1. S (sulphur) (#152): SevenNet-l3i5 (machine-learned potential) (remark: doubtful: it relaxed to a cell whose proportions differ from the given one's by over 8%; without LO-TO splitting) highest phonon wavenumber at q = 0 (without LO–TO splitting) 456 cm^-1; vs measured: S (orthorhombic S8, Fddd): highest zone-centre phonon 470 cm⁻¹ (powder, Raman)
2. Ba$_{3}$HfTiO$_{7}$ (#107): MACE-MPA-0 (machine-learned potential) (remark: without LO-TO splitting) highest phonon wavenumber at q = 0 (without LO–TO splitting) 650 cm^-1
3. Na$_{3}$Li$_{3}$P$_{2}$ (#47): MACE-MPA-0 (machine-learned potential) (remark: without LO-TO splitting) highest phonon wavenumber at q = 0 (without LO–TO splitting) 410 cm^-1
4. CdHgSe$_{2}$ (#115): r²SCAN (remark: without LO-TO splitting) highest phonon wavenumber at q = 0 (without LO–TO splitting) 177 cm^-1